orthorhombic In₂Al₃As₃Sb₂ (Imm2, orthorhombic), +0.5% biaxial strain in the (001) plane | DFT-r2SCAN | mean electron effective mass: 0.09 m_e
tetragonal SnSc₂Te₄ (I-4m2, tetragonal) | r2SCAN+rVV10 | mean electron effective mass: 0.47 m_e
orthorhombic BaLuAuS₂Te (Cmcm, orthorhombic) | DFT-PBEsol | mean electron effective mass: 0.57 m_e
hexagonal Na₃Ba₃Sb₂Bi (P-62m, hexagonal), +3.6% shear strain between [11-20] and [0001] | BLYP | mean electron effective mass: 0.11 m_e
cubic CsPbF₃ | DFT-PBEsol | mean electron effective mass: 0.41 m_e
orthorhombic Na₂CdBr₄ (Cmmm, orthorhombic), -1.5% uniaxial strain along [001] | DFT-PBEsol | mean electron effective mass: 0.35 m_e
rhombohedral ZnTe (R3m, rhombohedral) | DFT-r2SCAN | mean electron effective mass: 0.11 m_e; vs measured: ZnTe (F-43m): electron mass 0.13 m_e
RbIF (I4/mmm) | DFT-HSE06 | mean electron effective mass: 0.84 m_e
triclinic C₁₈H₄F₄N₄Te₄ (P-1, triclinic) | DFT (LDA) (remark: doubtful: it relaxed to a cell whose proportions differ from the given one's by over 8%) | mean electron effective mass: 1.49 m_e
monoclinic Ca₂LaNbO₆ (P2₁/c, monoclinic) | DFT-r2SCAN | mean electron effective mass: 1.17 m_e
triclinic C₁₀H₁₀Cl₂ZnN₆O₂ (P-1, triclinic) | r2SCAN+D3(BJ) (remark: doubtful) | mean electron effective mass: 4.59 m_e
C2N2S2Se (Pnma) | HISS | mean electron effective mass: 0.78 m_e
triclinic C₅H₁₃N₃O₃ (P-1, triclinic), +1% biaxial strain in the (001) plane | r2SCAN+rVV10 (remark: doubtful) | mean electron effective mass: 6.51 m_e
COS (R3m), +2% biaxial strain in the (10-10) plane | DFT (LDA) | mean electron effective mass: 1.32 m_e
monoclinic CI₃F₃Si (C2/m, monoclinic), at 4.5 GPa | HSE06+D3 | mean electron effective mass: 0.80 m_e
triclinic HZn₂PSe₅ (P-1, triclinic) | DFT-r2SCAN (remark: doubtful) | mean electron effective mass: 1.22 m_e